DFT results

Within DFT (r2SCAN), rock-salt indium(II) telluride (-2% biaxial strain in the (111) plane) is found to have a volume of 29.6 Å³ per atom. As measured, unstrained InTe (Fm-3m) has a volume of 29.22 Å³/atom (diffraction).

Within PW91, antifluorite dirubidium sulfide (Fm-3m) is found to have a volume of 39.5 Å³ per atom. As measured, it has a volume of 37.31 Å³/atom (diffraction).

Within PET-OMAD-S (machine-learned potential), Ba4Cl5F3 (P-43m) is found to have a volume of 27.8 Å³ per atom.

Within DFT-PBEsol, Mo2NP (P-6m2) is found to have a volume of 11.9 Å³ per atom.

B4P3N (P-43m) was studied in PET-OMat-S (machine-learned potential), where its volume equals 10.2 Å³ per atom.

indium mononitride (Cmc2_1) was studied in DFT-PBE, where its volume equals 16.1 Å³ per atom. When InN (P63mc) is measured, the volume is 15.39 Å³/atom (diffraction).

Within PET-OMAD-S (machine-learned potential), HfZr2N3 (I4/mmm) is found to have a volume of 11.6 Å³ per atom.

PbAl2C2 (P-3m1) was studied in SevenNet-l3i5 (machine-learned potential), where its volume equals 14.8 Å³ per atom.

half-Heusler ScNiSb was studied in DFT-PBEsol, where its volume equals 18.3 Å³ per atom.

Within Tersoff (force field), cubic gallium monoarsenide (at 2 GPa) is found to have a volume of 22.0 Å³ per atom. Experiment gives GaAs (F-43m) at ambient pressure a volume of 22.59 Å³/atom (diffraction).

TiNi2Sn (Fm-3m) (at 4 GPa) was studied in DFT-PBEsol, where its volume equals 13.5 Å³ per atom. Experiment gives TiNi2Sn (Fm-3m) at ambient pressure a volume of 14.11 Å³/atom (diffraction).

Within optB88-vdW, LiScS2 (R-3m) (at 2 GPa) is found to have a volume of 17.4 Å³ per atom.

Within DFT-PBE, fcc elemental lead is found to have a volume of 32.7 Å³ per atom. Measurements on it find a volume of 30.33 Å³/atom (diffraction).

Within rigid-ion Morse (force field), rock-salt strontium monoxide (Fm-3m) (-1% biaxial strain in the (001) plane) is found to have a volume of 16.7 Å³ per atom. Experiment gives unstrained SrO (Fm-3m) a volume of 14.99 Å³/atom (diffraction).

Within DFT (LDA), breithauptite (NiSb) (P63/mmc) is found to have a volume of 16.6 Å³ per atom. As measured, it has a volume of 17.28 Å³/atom (diffraction).

Nb2RuC (P6_3/mmc) was studied in DFT-PBEsol, where its volume equals 13.5 Å³ per atom.